[DFT (LDA)] rutile TiO2 supercell (8 formula units) with 1 Hf substituting for Ti, (001)-oriented film under +2% biaxial strain, space group C2, axes of the ideal rutile cell with a ≤ b (remark: not checked against measurements): unit cell parameter a = 4.678 Å, lattice constant b = 4.678 Å, lattice constant c = 2.923 Å, V per formula unit = 31.98 Å3, maximum deviation of the cell angles from 90° = 0.4 °
[DFT-PBEsol] L21 AlScNi2: unit-cell parameter a = 5.982 Å [expt.: a = 5.99 Å (MnCu2Al type)]
[DFT-PBEsol] (Ca, Zr)-codoped AlN in the rocksalt structure (8.33% and 8.33% of cation sites, respectively), relaxed lattice parameters and positions (zero stress), one Al40Ca4Zr4N48 SQS, no configurational averaging (remark: not checked against measurements): a lattice parameter = 4.184 Å
[DFT-r2SCAN] AlN (wurtzite), Zn content 12.5% and Sn content 12.5% of cation sites, relaxed lattice parameters and positions (zero stress), one Al36Zn6Sn6N48 SQS, no configurational averaging (remark: not checked against measurements): a lattice parameter = 3.176 Å, c = 5.104 Å
[DFT-PBEsol] zinc blende GaN co-doped with 16.7% Ca and 16.7% Hf on the cation sites, relaxed lattice parameters and positions (zero stress), one Ga32Ca8Hf8N48 SQS, no configurational averaging (remark: not checked against measurements): a lattice parameter = 4.686 Å
[DFT-r2SCAN] wurtzite AlN with Si on 6.25% of the cation sites and compensating vacancies on 2.08% of the cation sites, (0001) film at -2% biaxial strain, one quasi-random Al44Si3N48 cell (remark: not checked against measurements): a lattice parameter = 3.036 Å, c = 5.024 Å
[DFT-r2SCAN] Ba7Al13 (space group P-3m1): unit-cell parameter a = 6.042 Å, lattice constant c = 17.257 Å [expt.: a = 6.099, c = 17.269 Å (single crystal, X-ray diffraction)]
[r²SCAN+rVV10] w-AlN with Be at 6.25% of the metal sites and charge-balancing vacancies at 2.08% of the N sites, relaxed lattice parameters and positions (zero stress), one Al45Be3N47 SQS, no configurational averaging (remark: not checked against measurements): a lattice parameter = 3.100 Å, c = 4.950 Å
[DFT-PBEsol] Ga-doped wurtzite Al0.75Sc0.25N with Ga on 16.7% of cation sites, (0001) growth plane, 0% biaxial strain, disorder represented by a single quasi-random Al28Sc12Ga8N48 supercell (remark: not checked against measurements): a lattice parameter = 3.232 Å, c = 5.050 Å
[r²SCAN+rVV10] zinc blende AlN co-doped with 4.17% Zn and 4.17% Ti on the cation sites, relaxed lattice parameters and positions (zero stress), one Al44Zn2Ti2N48 SQS, no configurational averaging (remark: not checked against measurements): a lattice parameter = 4.384 Å
[r²SCAN+rVV10] wurtzite Al0.75Sc0.25N with Zr on 6.25% of the cation sites and compensating vacancies on 2.08% of the cation sites, (0001) film at +3% biaxial strain, one quasi-random Al32Sc12Zr3N48 cell (remark: not checked against measurements): a lattice parameter = 3.374 Å, c = 4.732 Å
[DFT-PBEsol] Ruddlesden-Popper form of Sr2TiO4, epitaxial (001) film at -0.5% misfit strain, I4/mmm symmetry, axes referred to the undistorted Ruddlesden-Popper cell, a ≤ b (remark: not checked against measurements): unit cell parameter a = 3.853 Å, lattice constant b = 3.853 Å, lattice constant c = 12.540 Å, V per formula unit = 93.07 Å3, mean bridging-anion bond angle between neighbouring octahedra = 180.0 °
[r²SCAN+rVV10] zb-Al0.67Sc0.33N with 6.25% of the cations replaced by Zn and 2.08% of the N sites left vacant for charge compensation, relaxed lattice parameters and positions (zero stress), one Al29Sc16Zn3N47 SQS, no configurational averaging (remark: not checked against measurements): a lattice parameter = 4.541 Å
[r²SCAN+rVV10] layered hexagonal (held flat) ZnO with uncompensated vacancies on 6.25% of the O sites, Zn48O45 supercell, zero stress (remark: not checked against measurements): a lattice parameter = 3.368 Å, c = 4.479 Å
[DFT-r2SCAN] ZnLi2Ge (space group P63/mmc, no. 194): unit-cell parameter a = 4.256 Å, lattice constant c = 8.252 Å
[r²SCAN+rVV10] perovskite modification of BaTiO3, coherently strained (001) film, biaxial ε∥ = -3%, P4mm symmetry, referred to pseudocubic axes with b ≥ a (remark: not checked against measurements): unit cell parameter a = 3.885 Å, lattice constant b = 3.885 Å, lattice constant c = 4.205 Å, V per formula unit = 63.48 Å3, mean bridging-anion bond angle between neighbouring octahedra = 172.0 °
[DFT-r2SCAN] zb-AlN:Lu with Lu on 25% of cation sites, relaxed lattice parameters and positions (zero stress), one Al36Lu12N48 SQS, no configurational averaging (remark: not checked against measurements): a lattice parameter = 4.553 Å
[DFT-r2SCAN] Sc-doped wurtzite AlN with Sc on 25% of cation sites, (0001) growth plane, +2% biaxial strain, disorder represented by a single quasi-random Al36Sc12N48 supercell (remark: not checked against measurements): a lattice parameter = 3.288 Å, c = 4.902 Å
[r²SCAN+rVV10] SrTiO3 (perovskite, 4 f.u.) with Ti-for-Sr substitution (×1) and Sr vacancy (×1), most favorable arrangement found, cell and ions relaxed, space group P1, referred to pseudo-cubic axes a ≤ b ≤ c (remark: not checked against measurements): unit cell parameter a = 3.732 Å, lattice constant b = 3.960 Å, lattice constant c = 4.047 Å, V per formula unit = 59.57 Å3, mean bridging-anion bond angle between neighbouring octahedra = 157.1 °, maximum deviation of the cell angles from 90° = 3.7 °
[DFT-r2SCAN] Pt3Hf2 (space group I4/mmm, no. 139) (remark: the lattice has imaginary phonons at 295 K in one or more functionals): unit-cell parameter a = 3.462 Å, lattice constant c = 14.693 Å
[DFT-PBEsol] zinc blende Al0.75Sc0.25N with Mg on 6.25% of the cation sites and compensating vacancies on 2.08% of the N sites, stress-free, one quasi-random Al33Sc12Mg3N47 cell (remark: not checked against measurements): a lattice parameter = 4.513 Å
[DFT (LDA)] rutile (001) TiO2/HfO2 SL, 7 and 1 cation planes in turn, stress-free, space group Pmna, the ideal rutile cell's axes a ≤ b (remark: not checked against measurements): unit cell parameter a = 4.585 Å, lattice constant b = 4.585 Å, lattice constant c = 2.956 Å, V per formula unit = 31.08 Å3, maximum deviation of the cell angles from 90° = 0.4 °
[DFT-PBEsol] polar Pca2₁ phase of Hf0.5Zr0.5O2 with 12.5 cat.% Te, relaxed lattice parameters and positions (zero stress), one Hf14Zr14Te4O64 SQS, no configurational averaging (remark: not checked against measurements): a lattice parameter = 5.294 Å, b = 5.065 Å, c = 5.073 Å
[DFT-PBEsol] layered hexagonal (held flat) GaN with La on 16.7% of the cation sites, clamped to the wurtzite phase's (0001) plane at -1% biaxial strain, one quasi-random Ga40La8N48 cell (remark: not checked against measurements): a lattice parameter = 3.283 Å, c = 5.679 Å
[r²SCAN+rVV10] Zn-doped, O-deficient anatase TiO2 (2 Zn_Ti + 2 V_O in 8 f.u.), energetically preferred among sampled configurations, mechanically free, P21 structure, axes a ≤ b of the anatase parent cell (remark: not checked against measurements; the anatase cell is probably only metastable; the anatase cell is partly reconstructed): unit cell parameter a = 3.384 Å, lattice constant b = 3.845 Å, lattice constant c = 10.242 Å, V per formula unit = 33.31 Å3, maximum deviation of the cell angles from 90° = 1.5 °
[DFT (LDA)] w-Zn0.67Mg0.33O with 2.08% Ti and 2.08% compensating vacancies on the cation sublattice, relaxed lattice parameters and positions (zero stress), one Zn30Mg16TiO48 SQS, no configurational averaging (remark: not checked against measurements): a lattice parameter = 3.216 Å, c = 5.099 Å
[DFT-r2SCAN] w-ZnO with 8.33% Ga and 4.17% compensating vacancies on the cation sublattice, relaxed lattice parameters and positions (zero stress), one Zn42Ga4O48 SQS, no configurational averaging (remark: not checked against measurements): a lattice parameter = 3.236 Å, c = 5.190 Å
[DFT (LDA)] HfO2:Mg (Pca2₁, 3.12% cation-site substitution, 1.56% of O sites vacant for charge balance), (111) growth plane, -1% biaxial strain, disorder represented by a single quasi-random Hf31MgO63 supercell (remark: not checked against measurements): a lattice parameter = 5.153 Å, b = 4.964 Å, c = 4.990 Å
[DFT (LDA)] rutile TiO2 with 4 Ti replaced by Mg and 8 by Ta in a supercell of 12 formula units, lowest-energy configuration found, zero stress, space group P42/mnm, axes of the ideal rutile cell with a ≤ b (remark: not checked against measurements): unit cell parameter a = 4.688 Å, lattice constant b = 4.688 Å, lattice constant c = 3.038 Å, V per formula unit = 33.39 Å3
[DFT-r2SCAN] In3Co (space group P42/mnm, no. 136): unit-cell parameter a = 6.808 Å, lattice constant c = 7.074 Å [expt.: a = 6.834, c = 7.092 Å (diffraction)]
[DFT-r2SCAN] Be-doped layered hexagonal Zn0.67Mg0.33O (16.7% of cation sites, layers held flat), relaxed lattice parameters and positions (zero stress), one Zn24Mg16Be8O48 SQS, no configurational averaging (remark: not checked against measurements): a lattice parameter = 3.303 Å, c = 4.467 Å
[DFT-PBEsol] AlN (wurtzite), Zn content 8.33% and Zr content 8.33% of cation sites, (0001) growth plane, -1% biaxial strain, disorder represented by a single quasi-random Al40Zn4Zr4N48 supercell (remark: not checked against measurements): a lattice parameter = 3.140 Å, c = 5.053 Å